| Compound | Symmetry | Case | Method | Remark | Result | expt. |
|---|---|---|---|---|---|---|
| Sc7GaN8 | I4/mmm | - | r2SCAN meta-GGA | without LO-TO splitting | maximum zone-center phonon frequency (no LO-TO splitting) 653 cm⁻¹ | - |
| PbBi2SnO6 | R3, no. 146 | - | r2SCAN meta-GGA | - | calculated energy gap 2.57 eV | - |
| AgPd | P4/mmm, no. 123 | 3 + 3 superlattice | GGA-PBEsol | - | volume 15.5 Å³ per atom | - |
| Mg3Hf2ZrIr3Al3 | Imm2, no. 44 | - | HSE06 hybrid DFT | - | ΔE_f -0.76 eV per atom | - |
| TiAgSn | F-43m, no. 216 | on the lattice of ScAgSn | PBEsol+SOC | - | net magnetic moment μ 0.24 μB per atom | - |
| LaAu2Si2 | Fmmm, no. 69 | - | r2SCAN meta-GGA | - | density of electronic states g(E) within roughly 0.4 eV on either side of the Fermi level 0.258 states/eV per atom; frequency of the highest optical mode at Γ in the computed cell 413.3 cm⁻¹ | - |
| InNiO2 | C2/m, no. 12 | - | GGA-PBEsol | - | net magnetic moment μ 0.22 μB per atom | - |
| Ba3As2P | P-62m | - | PET-OMAD-S+D3(BJ) (machine-learned potential) | - | ΔE_f -1.06 eV per atom | - |
| NbPt4 | I4/m, no. 87 | - | GGA-PBEsol | - | single-crystal elastic constant C33 387.6 GPa; single-crystal elastic constant C44 136.6 GPa; Poisson's ratio from the Hill-averaged bulk and shear moduli 0.333; polycrystalline longitudinal sound velocity 4.714 km s⁻¹; speed of sound (shear waves, polycrystal) 2.360 km s⁻¹; Debye temperature from elastic constants 317.3 K | - |
| AsSeCl | P3m1, no. 156 | +3% biaxial strain in the (0001) plane | vdW-DF-C09 | - | volume 23.9 Å³ per atom | - |
| lead monosulfide | P21/m, no. 11 | at 3 GPa | r2SCAN meta-GGA | without LO-TO splitting | maximum zone-center phonon frequency (no LO-TO splitting) 272 cm⁻¹ | PbS (Fm-3m) at ambient pressure: highest zone-centre phonon 65.04 cm⁻¹ (300 K, zone-centre TO phonon) |
| zinc aluminum selenide | P-42m, no. 111 | +1.5% uniaxial strain along [110] | HISS | - | calculated energy gap 3.48 eV | unstrained ZnAl2Se4 (I-4): band gap 3.52 eV (13 K, optical energy gap) |
| lithium hydroselenide | Cc, no. 9 | -0.8% uniaxial strain along [001] | HSE06 hybrid DFT | - | calculated energy gap 3.82 eV | - |
| Sr2CN2I2 | C2/m, no. 12 | - | HSE06 hybrid DFT | - | calculated energy gap 4.98 eV | - |
| SrScPt2Zn | F222, no. 22 | - | MS0 | - | volume 21.1 Å³ per atom | - |
| WRu2Ag | Cmcm, no. 63 | - | optB88-vdW | - | density of electronic states g(E) within roughly 0.2 eV on either side of the Fermi level 1.037 states/eV per atom | - |
| Y2SiSe | P4/mmm | - | MS-B86bl | - | ΔE_f -1.35 eV per atom | - |
| CsRbNa2S2 | P4mm, no. 99 | - | HSE06 hybrid DFT | - | calculated energy gap 3.38 eV | - |
| MoIrAl | Imma, no. 74 | - | rVV10 | - | density of electronic states g(E) within roughly 0.2 eV on either side of the Fermi level 0.708 states/eV per atom | - |
| Bi4SSeTe4 | Pm, no. 6 | - | r²SCAN+D3(BJ) | - | volume 32.3 Å³ per atom | - |
| ZrPtGe | P63mc, no. 186 | - | PET-OMat-S (machine-learned potential) | - | Debye temperature from elastic constants 290.8 K | - |
| TiCu | Pmma, no. 51 | - | HSE06 hybrid DFT | doubtful: it relaxed to a cell whose proportions differ from the given one's by over 8%; without LO-TO splitting | maximum zone-center phonon frequency (no LO-TO splitting) 238 cm⁻¹ | - |
| Tl4H3F | I4/mmm, no. 139 | on the lattice of K4H3F | HSE06 hybrid DFT | - | density of electronic states g(E) within roughly 0.2 eV on either side of the Fermi level 0.105 states/eV per atom | - |
| SnHfSi2O8 | Cmm2, no. 35 | - | r2SCAN meta-GGA | without LO-TO splitting | maximum zone-center phonon frequency (no LO-TO splitting) 885 cm⁻¹ | - |